First-principles data

1. C8H10ClN3O (P-1), under 0.5 GPa: BEEF-vdW calculated Eg 2.76 eV
2. AgF6GaSn (P3): rev-vdW-DF2 average volume per atom 13.8 Å3/atom
3. Er6In2N (Fm-3m), on the lattice of La6In2N: GGA-PBEsol spin polarization near the Fermi level -93.98 %, maximum site-projected spin moment 2.423 Bohr magnetons
4. Al3In3Se2Te4 (Cm), -1% equibiaxial strain in (001): HSE06+D3 d_max from Al to its first coordination shell 2.729 Å, strain perpendicular to the (001) plane 0.257 %
5. SrCaZnP2 (Cmc21): GGA-PBEsol formation energy from the elements -1.01 eV/atom
6. 211 MAX phase vanadium aluminum carbide, +2.25% equibiaxial strain in (10-10): vdW-DF3-opt1 average DOS within approximately ±0.2 eV of the Fermi level 0.597 states/eV per atom
7. beta-mercury sulfide (F-43m), -2.4% strain applied along the [111] axis: Stillinger-Weber (force field) average volume per atom 24.9 Å3/atom; vs experimental value: unstrained HgS (F-43m): volume = 25.05 Å³/atom (diffraction)
8. MnCo2Ga3 (P4/mmm), at 12 GPa: GGA-PBEsol calculated Eg 0.00 eV